DFT results

According to r²SCAN, BiPdY$_4$ (P2$_1$/m) has a mean atomic volume of 28.6 Å3/atom.

According to r2SCAN+rVV10, Rb2Te5 (C2/m) has a mean atomic volume of 38.9 Å3/atom.

At the r2SCAN+U level, NpAg$_2$KBr$_8$ (P-1) shows a mean atomic volume of 34.3 Å3/atom.

At the r²SCAN level, AuPdHf (C2/m) shows a mean atomic volume of 17.6 Å3/atom.

At the r²SCAN level, Al$_3$ZnRh$_4$ (Pmmm) shows a mean atomic volume of 13.2 Å3/atom.

According to r²SCAN, SrMgAl2Sn (Imm2) has a mean atomic volume of 25.1 Å3/atom.

At the r2SCAN+rVV10 level, CeBaRb$_2$S$_4$ (Imma) shows a mean atomic volume of 30.9 Å3/atom.

According to r2SCAN+rVV10, YScSb2 (R-3m) has a mean atomic volume of 27.3 Å3/atom.

According to r²SCAN, Al$_2$ScSi (I4/mmm) has a mean atomic volume of 16.6 Å3/atom.

At the r²SCAN level, Sn$_2$Mg$_3$La (C2/m) shows a mean atomic volume of 26.1 Å3/atom.

According to r²SCAN, Pt$_4$BaGe$_{12}$ (Im-3) has a mean atomic volume of 19.5 Å3/atom.

At the r2SCAN+rVV10 level, TiRb$_2$TeSe$_2$ (Cmcm) shows a mean atomic volume of 33.0 Å3/atom.

According to r²SCAN, In$_4$Ni$_2$Y (Pnma) has a mean atomic volume of 19.6 Å3/atom.

At the r²SCAN level, CuMg$_2$Sr$_2$ (C2/c) shows a mean atomic volume of 30.5 Å3/atom.

At the r²SCAN level, G-phase Ni$_{16}$Nb$_6$Ge$_7$ shows a mean atomic volume of 12.6 Å3/atom.

At the r²SCAN level, ZnNi$_{14}$V (P4/mmm) shows a mean atomic volume of 10.7 Å3/atom.

At the r²SCAN level, PuPaAc$_2$N$_6$ (P2$_1$/c) shows a mean atomic volume of 15.8 Å3/atom.

At the r2SCAN+rVV10 level, Rh2TeSCl2 (Cm) shows a mean atomic volume of 21.5 Å3/atom.

According to r²SCAN, GaZnCu$_4$TiSc (P4/mmm) has a mean atomic volume of 13.8 Å3/atom.

At the r²SCAN level, BiFe$_6$Y$_{12}$ (Im-3) shows a mean atomic volume of 25.3 Å3/atom.

According to r²SCAN, AgMnY$_2$C (P4/mmm) has a mean atomic volume of 19.4 Å3/atom.

According to r²SCAN, Ag$_2$Y$_3$ (P4/mmm) has a mean atomic volume of 25.9 Å3/atom.

According to r2SCAN+rVV10, AlRb$_3$Cl$_6$ (P2$_1$/c) has a mean atomic volume of 29.6 Å3/atom.

According to r²SCAN, Al$_2$AgNi$_3$Hf$_2$ (P3m1) has a mean atomic volume of 15.2 Å3/atom.

According to r²SCAN, SnIn$_3$Rh$_4$ (I4/mmm) has a mean atomic volume of 16.5 Å3/atom.

At the r²SCAN level, NpTmSrO$_6$ (P-31c) shows a mean atomic volume of 15.9 Å3/atom.

At the r²SCAN level, Ga$_3$Rh$_2$La$_3$ (C2/m) shows a mean atomic volume of 23.6 Å3/atom.

At the r²SCAN level, AlMoMn$_2$ (Fm-3m) shows a mean atomic volume of 14.5 Å3/atom.

According to r²SCAN, Ru$_2$SrGeP (I4mm) has a mean atomic volume of 18.4 Å3/atom.

According to r2SCAN+rVV10, Cr$_2$Tl$_3$SbSe$_6$ (C2/m) has a mean atomic volume of 24.7 Å3/atom.

According to r²SCAN, Ag$_3$CuLa$_3$ (Imm2) has a mean atomic volume of 26.2 Å3/atom.

According to r2SCAN+rVV10, Tb$_5$Br$_8$ (C2/m) has a mean atomic volume of 30.3 Å3/atom. Experiment gives it a volume of 30.01 Å³/atom (diffraction).